formula, space group, functional, remark, result, experimental value
Ce2Ni2Zn, Immm, r²SCAN+rVV10, -, max. atomic moment 0.56 μ_B; saturation magnetisation μ_0M_s 0.00 T; absolute spin polarisation at the Fermi level 0.00 %; energy gain of the FM state over the most stable alternative spin configuration -8 meV per magnetic atom, -
monoclinic La4O22Si4Ti5, C2/m, r²SCANh, -, max. atomic moment 0.69 μ_B; saturation magnetisation μ_0M_s 0.06 T, -
triclinic Ag18N6O18PdSe5, P1, r²SCAN, -, max. atomic moment 0.26 μ_B; saturation magnetisation μ_0M_s 0.03 T, -
monoclinic strontium nickel iridium oxide Sr16Ni15IrO48, Cm, r²SCANh, the magnetic order is undecided, max. atomic moment 0.52 μ_B; saturation magnetisation μ_0M_s 0.01 T, -
NbV3O8, Cm, r²SCAN+U, -, max. atomic moment 1.38 μ_B; saturation magnetisation μ_0M_s 0.00 T; energy gain of the FM state over the most stable alternative spin configuration -2 meV per magnetic atom, -
orthorhombic nickel tellurite (NiTeO3), Pnma, HSE, -, max. atomic moment 1.72 μ_B; saturation magnetisation μ_0M_s 0.00 T; energy gain of the FM state over the most stable alternative spin configuration -21 meV per magnetic atom, "ordered moment = 1.88 μB (for Ni, along b, 2.5 K, neutron powder diffraction)"
orthorhombic B3LaNiO7, Cmme, r²SCAN+U+rVV10, -, max. atomic moment 1.68 μ_B; saturation magnetisation μ_0M_s 0.00 T; energy gain of the FM state over the most stable alternative spin configuration -5 meV per magnetic atom, -
trigonal zinc chromium oxide Zn35CrO36, P3m1, r²SCAN, -, max. atomic moment 2.44 μ_B; saturation magnetisation μ_0M_s 0.04 T; absolute spin polarisation at the Fermi level 66 %; energy gain of the FM state over the most stable alternative spin configuration 12 meV per magnetic atom, -
cubic strontium molybdenum oxide SrMo4O12, Im-3m, r²SCAN+U, -, max. atomic moment 0.10 μ_B; saturation magnetisation μ_0M_s 0.03 T; absolute spin polarisation at the Fermi level 5 %, -
MnP-type cobalt arsenide, -, r²SCAN, -, max. atomic moment 0.38 μ_B; saturation magnetisation μ_0M_s 0.15 T; absolute spin polarisation at the Fermi level 48 %; energy gain of the FM state over the most stable alternative spin configuration 11 meV per magnetic atom, -
Li8Fe4O11, P1, r²SCAN, -, max. atomic moment 3.81 μ_B; saturation magnetisation μ_0M_s 0.00 T; energy gain of the FM state over the most stable alternative spin configuration -47 meV per magnetic atom, -
Lu2CoGa3, P-3m1, r²SCAN+rVV10, -, max. atomic moment 1.61 μ_B; absolute spin polarisation at the Fermi level 0.00 %, -